PET-OMat-S (machine-learned potential) gives tetragonal Fe2Pt3Ni3 in P-4m2 a C44 of 120.5 GPa, an isotropic Poisson ratio (VRH) of 0.180, a longitudinal sound velocity vl (polycrystalline) of 4.123 km s⁻¹, an aggregate shear-wave velocity VS of 2.574 km s⁻¹ and a θD^el of 360.2 K.

rigid-ion Morse (force field) gives Zn4SnSiO8 in I-4 a C44 of 48.91 GPa, an isotropic Poisson ratio (VRH) of 0.375, a longitudinal sound velocity vl (polycrystalline) of 5.666 km s⁻¹, an aggregate shear-wave velocity VS of 2.536 km s⁻¹ and a θD^el of 368.2 K.

EAM (force field) predicts that W4CoNi in R-3m (remark: doubtful: it relaxed to a cell whose proportions differ from the given one's by over 8%) has a C44 of 42.81 GPa, an isotropic Poisson ratio (VRH) of 0.404, a longitudinal sound velocity vl (polycrystalline) of 4.306 km s⁻¹, an aggregate shear-wave velocity VS of 1.726 km s⁻¹ and a θD^el of 226.6 K.

MACE-MPA-0 (machine-learned potential) predicts that rhombohedral Fe4SnSi3 in R3 has a C44 of 84.02 GPa.

PET-OMat-S (machine-learned potential) predicts that Zr4InAlC2 in P-6m2 has a C44 of 70.21 GPa.

SevenNet-0 (machine-learned potential) gives tetragonal Ba2TiPbO6 in P4/mmm a C44 of 73.47 GPa.

DFT (PBEsol) predicts that CsCl-type ScAg has a C44 of 48.33 GPa, an isotropic Poisson ratio (VRH) of 0.350, a longitudinal sound velocity vl (polycrystalline) of 4.506 km s⁻¹, an aggregate shear-wave velocity VS of 2.164 km s⁻¹ and a θD^el of 269.9 K.

MACE-MPA-0 (machine-learned potential) predicts that NaYBiI in P4/mmm has a C44 of 11.97 GPa, an isotropic Poisson ratio (VRH) of 0.286, a longitudinal sound velocity vl (polycrystalline) of 3.247 km s⁻¹, an aggregate shear-wave velocity VS of 1.776 km s⁻¹ and a θD^el of 184.0 K.

SevenNet-0 (machine-learned potential) gives ScAl3O6 in R3 a C44 of 104.3 GPa, an isotropic Poisson ratio (VRH) of 0.277, a longitudinal sound velocity vl (polycrystalline) of 9.413 km s⁻¹, an aggregate shear-wave velocity VS of 5.232 km s⁻¹ and a θD^el of 820.5 K.

PBE+D3(BJ) predicts that hexagonal GaBNSb in P-6m2 (on the lattice of AlBNSb) has a C44 of 11.58 GPa.

MACE-MPA-0 (machine-learned potential) gives ScMnBC in P4mm a C44 of 18.18 GPa.

MACE-MPA-0 (machine-learned potential) gives LaYSc2O6 in P-3m1 a C44 of 78.71 GPa, an isotropic Poisson ratio (VRH) of 0.310, a longitudinal sound velocity vl (polycrystalline) of 6.884 km s⁻¹, an aggregate shear-wave velocity VS of 3.614 km s⁻¹ and a θD^el of 493.1 K.

SevenNet-0 (machine-learned potential) gives Pb2WTeO8 in I-4 a C44 of 17.35 GPa, an isotropic Poisson ratio (VRH) of 0.373, a longitudinal sound velocity vl (polycrystalline) of 3.482 km s⁻¹, an aggregate shear-wave velocity VS of 1.568 km s⁻¹ and a θD^el of 209.8 K.

MACE-MPA-0 (machine-learned potential) predicts that tetragonal MnFeNi6 in P4/mmm has a C44 of 129.6 GPa.

Experiment gives SiO2 (P3221) a C44 of 57.94 GPa (α-quartz, single crystal, 298 K), a Poisson's ratio of 0.077 (quartz), a longitudinal speed of sound of 5900 m/s (quartz), a transverse speed of sound of 4.09 km/s (295 K, Voigt-Reuss-Hill average of measured elastic constants) and a Debye temperature of 572 K (alpha-quartz, single crystal, 298 K, from elastic constants). MACE-MPA-0 (machine-learned potential) predicts that quartz (silica) in P3221 has a C44 of 52.24 GPa, an isotropic Poisson ratio (VRH) of 0.069, a longitudinal sound velocity vl (polycrystalline) of 6.064 km s⁻¹, an aggregate shear-wave velocity VS of 4.127 km s⁻¹ and a θD^el of 564.4 K.

SevenNet-0 (machine-learned potential) predicts that rhombohedral Li2TaNbO6 in R-3 has a C44 of 93.69 GPa, an isotropic Poisson ratio (VRH) of 0.235, a longitudinal sound velocity vl (polycrystalline) of 6.361 km s⁻¹, an aggregate shear-wave velocity VS of 3.744 km s⁻¹ and a θD^el of 555.4 K.